Calculated properties

- HfZr2TaN4 (space group P3m1): DFT-PBEsol density of states within about 0.4 eV of the Fermi energy 0.318 states/eV per atom
- Ru4Pt2NiAl7 (space group P4mm), -2.4% uniaxial strain along [110]: DFT-PBEsol density of states within about 0.4 eV of the Fermi energy 0.452 states/eV per atom, strain-induced change in total energy 7.363 meV/atom, σ (uniaxial, tension positive) -7.456 GPa
- Ti2MnIr (space group P4/mmm), same cell size and shape as Ti2MnCo: DFT (LDA) (remark: doubtful) average Fermi velocity 4.347 10⁵ m/s
- ordered Zr0.5Ti0.5N (space group P4/mmm), +1% equibiaxial strain in (110): SevenNet-l3i5 (machine-learned potential) strain-induced change in total energy 3.919 meV/atom, direction-averaged in-plane stress σip (positive for tension) 5.547 GPa
- MoSbF (space group P-6m2): PBE+D3(BJ) volumetric mass density 7.231 g/cm^3, average distance from each atom to its closest neighbor 2.529 Å, lattice parameter a 3.109 Å, c-axis length 12.99 Å, average distance from the Sb site to its 9 nearest neighbors 3.009 Å
- VS2 (space group P-3m1), +1.2% equibiaxial strain in (0001): PBE+D3(BJ) (remark: without LO-TO splitting) maximum zone-center phonon frequency (no LO-TO splitting) 438 1/cm; vs experiment: unstrained VS2 (P-3m1): highest zone-centre phonon 390 cm⁻¹ (powder, 5 K, far-infrared absorption in a CsI pellet)
- Y3CF5 (space group P-62m), external pressure of 4 GPa: DFT-PBEsol (remark: doubtful) reciprocal of the direction-averaged inverse hole effective mass 0.562 m₀
- AlB5N3P3 (space group Amm2): r2SCAN+rVV10 calculated lowest direct bandgap 0.825 eV
- YNi4Si2 (space group P4_2/mnm): DFT-PBE lattice parameter a 7.211 Å, c-axis length 3.623 Å
- Al5InN6 (space group C2/m): r2SCAN0 calculated lowest direct bandgap 6.015 eV
- NiCoCu4Al6 (space group P2/m): DFT (LDA) density of states within about 0.4 eV of the Fermi energy 0.312 states/eV per atom
- CaCo2O4 (space group Cmcm): DFT-PBEsol ΔHf -1.62 eV atom⁻¹
- Si6Ge5C (space group Cm), shear strain of +1.8% between the [001] and [010] directions: GFN1-xTB (tight binding) calculated band gap Eg 0.15 eV
- Co3PtPdNi (space group Pmm2): PET-OMat-S (machine-learned potential) cell volume per atom 12.6 Å³ per atom
- PbZrO2Se (space group P4/mmm), external pressure of 10 GPa: DFT-PBE (remark: doubtful: the cell may not be fully relaxed) reciprocal of the direction-averaged inverse hole effective mass 0.161 m₀
- NbC2 (space group P6/mmm): DFT-r2SCAN density of states within about 0.2 eV of the Fermi energy 0.439 states/eV per atom, average Fermi velocity 8.160 10⁵ m/s
- WMo3N2 (space group Imm2): PET-OMat-S (machine-learned potential) cell volume per atom 12.3 Å³ per atom
- cubic perovskite AgMgF3: DFT (LDA) cell volume per atom 11.3 Å³ per atom
- NbAs (space group I4_1md), +1.5% equibiaxial strain in (100): DFT-PBEsol strain-induced change in total energy 5.767 meV/atom, direction-averaged in-plane stress σip (positive for tension) 3.678 GPa
- Dy2Fe12P7 (space group P-6): DFT-PBE ΔHf -0.73 eV atom⁻¹
- ZrCd3 (space group Pm-3m): DFT-r2SCAN density of states within about 0.2 eV of the Fermi energy 0.763 states/eV per atom, average Fermi velocity 4.221 10⁵ m/s
- ErNbO4 (space group Cmmm): DFT-PBE ΔHf -2.97 eV atom⁻¹
- bronze-phase TiO2: MACE-MPA-0+D3(BJ) (machine-learned potential) ΔHf -3.22 eV atom⁻¹; vs experiment: TiO2 (phase not stated): formation enthalpy -944 kJ/mol, or -3.261 eV/atom (298 K)
- PtNiGeSi (space group Pmn2_1): DFT-PBEsol D(EF) 0.287 states/eV per atom